Calculated properties

According to Stillinger-Weber (force field), ordered Hg₀.₅Zn₀.₅S (Pna2₁) (+2% biaxial strain parallel to (001), zero out-of-plane strain) (remark: without LO-TO splitting) has a maximum zone-center phonon frequency (no LO-TO splitting) of 425 cm-1.
According to r²SCAN, FeB2 (Pnma) (at 10 GPa) (remark: without LO-TO splitting) has a maximum zone-center phonon frequency (no LO-TO splitting) of 977 cm-1.
According to r²SCAN, In₂C (P6₃/mmc) (remark: without LO-TO splitting) has a maximum zone-center phonon frequency (no LO-TO splitting) of 465 cm-1.
Experiment gives SrS2 (C2/c) a highest zone-centre phonon of 474 cm⁻¹ (nanostructure, Raman). At the LDA level, SrS₂ (Immm) (remark: without LO-TO splitting) shows a maximum zone-center phonon frequency (no LO-TO splitting) of 450 cm-1.
According to PET-OMat-S (machine-learned potential), NiInF₆ (R-3) (uniaxial strain ∥ [0001]: +1.5%) (remark: without LO-TO splitting) has a maximum zone-center phonon frequency (no LO-TO splitting) of 605 cm-1.
According to SevenNet-l3i5 (machine-learned potential), Ga₂NiRh₃ (P2/m) (in the Rh₃PtGa₂ lattice) (remark: without LO-TO splitting) has a maximum zone-center phonon frequency (no LO-TO splitting) of 214 cm-1.
Measurements on unstrained Al2CdS4 (I-4) find a highest zone-centre phonon of 446.9 cm⁻¹ (single crystal, Raman scattering at room temperature). According to HSE06+D3(BJ), Al₂CdS₄ (R-3m) (in the MgAl₂S₄ lattice) (remark: without LO-TO splitting) has a maximum zone-center phonon frequency (no LO-TO splitting) of 621 cm-1.
At the optB88-vdW level, TiPtTe4 (P-3m1) (remark: without LO-TO splitting) shows a maximum zone-center phonon frequency (no LO-TO splitting) of 242 cm-1.
At the PET-OMAD-S (machine-learned potential) level, CuRuZr₄ (Cmmm) (remark: without LO-TO splitting) shows a maximum zone-center phonon frequency (no LO-TO splitting) of 220 cm-1.
At the HSEsol level, Y₃MgN (Pm-3m) (remark: without LO-TO splitting) shows a maximum zone-center phonon frequency (no LO-TO splitting) of 330 cm-1.
According to HSE06, delta-WN (P-6m2) (+2.25% shear strain between [0001] and [1-100]) (remark: without LO-TO splitting) has a maximum zone-center phonon frequency (no LO-TO splitting) of 525 cm-1.
At the r²SCAN level, RaS₂ (C2/c) (remark: without LO-TO splitting) shows a maximum zone-center phonon frequency (no LO-TO splitting) of 474 cm-1.
According to EAM (force field), AuPd₂Zr (I4/mmm) (under an applied pressure of 20 GPa) (remark: without LO-TO splitting) has a maximum zone-center phonon frequency (no LO-TO splitting) of 244 cm-1.
According to PBEsol+D3, Ca₄AsSbO (I4mm) (remark: without LO-TO splitting) has a maximum zone-center phonon frequency (no LO-TO splitting) of 407 cm-1.
At the GGA-PBEsol level, ZnAsP (Cm) (remark: without LO-TO splitting) shows a maximum zone-center phonon frequency (no LO-TO splitting) of 297 cm-1.
At the GGA-PBEsol level, InMn (P6/mmm) (uniaxial strain ∥ [11-20]: -1%) (remark: without LO-TO splitting) shows a maximum zone-center phonon frequency (no LO-TO splitting) of 254 cm-1.
At the r²SCAN level, MoNi2Al (P4/mmm) (+4.5% shear strain between [110] and [001]) (remark: without LO-TO splitting) shows a maximum zone-center phonon frequency (no LO-TO splitting) of 353 cm-1.
At the GGA-PBEsol level, ordered CdS₀.₆Se₀.₂Te₀.₂ (Imm2) (remark: without LO-TO splitting) shows a maximum zone-center phonon frequency (no LO-TO splitting) of 269 cm-1.
At the SOGGA level, PdCoAs (F-43m) (remark: without LO-TO splitting) shows a maximum zone-center phonon frequency (no LO-TO splitting) of 251 cm-1.
When NO2 (Im-3) at ambient pressure is measured, the highest zone-centre phonon is 1724 cm⁻¹ (Raman). At the rVV10 level, NO2 (Im-3) (at 3 GPa) (remark: without LO-TO splitting) shows a maximum zone-center phonon frequency (no LO-TO splitting) of 1701 cm-1.
According to HSE06, InIr₂Y₂ (Immm) (biaxial ε_∥ = -3%, (100) plane) (remark: without LO-TO splitting) has a maximum zone-center phonon frequency (no LO-TO splitting) of 205 cm-1.
According to r²SCAN, IrAgNiCo (Pmm2) (remark: without LO-TO splitting) has a maximum zone-center phonon frequency (no LO-TO splitting) of 244 cm-1.
According to HSE06, MgAl2TiO6 (R3) (-1.2% uniaxial strain along [0001]) (remark: without LO-TO splitting) has a maximum zone-center phonon frequency (no LO-TO splitting) of 740 cm-1.
According to HSE06, MoMgSrCaO₆ (F-43m) (remark: without LO-TO splitting) has a maximum zone-center phonon frequency (no LO-TO splitting) of 886 cm-1.
According to HSE06, Sr₂Ba₂AsSbI₂ (P2/m) (in the Ba₂Sr₂AsSbBr₂ lattice) (remark: without LO-TO splitting) has a maximum zone-center phonon frequency (no LO-TO splitting) of 153 cm-1.
According to SevenNet-0 (machine-learned potential), NbO (Pm-3m) (+3% biaxial strain in the (110) plane, other dimensions held) (remark: without LO-TO splitting) has a maximum zone-center phonon frequency (no LO-TO splitting) of 321 cm-1.
At the r²SCAN level, AgAlSeTe (I212121) (remark: without LO-TO splitting) shows a maximum zone-center phonon frequency (no LO-TO splitting) of 349 cm-1.
At the GGA-PBEsol level, Ta₄Ba₅O₁₅ (P-3m1) (biaxial ε_∥ = +1%, (0001) plane) (remark: without LO-TO splitting) shows a maximum zone-center phonon frequency (no LO-TO splitting) of 842 cm-1.
At the GGA-PBEsol level, infinite-layer NiLaO₂ (remark: without LO-TO splitting) shows a maximum zone-center phonon frequency (no LO-TO splitting) of 548 cm-1.
According to GGA-PBEsol, Bi₂O₂Te (I4/mmm) (uniaxial strain ∥ [001]: +3%) (remark: without LO-TO splitting) has a maximum zone-center phonon frequency (no LO-TO splitting) of 398 cm-1.
At the HSE06 level, La2NiP2 (I4/mmm) (remark: without LO-TO splitting) shows a maximum zone-center phonon frequency (no LO-TO splitting) of 394 cm-1.
According to GGA-PBEsol, SnAu₂Ba₂ (Immm) (biaxial ε_∥ = -1.5%, (100) plane) (remark: without LO-TO splitting) has a maximum zone-center phonon frequency (no LO-TO splitting) of 113 cm-1.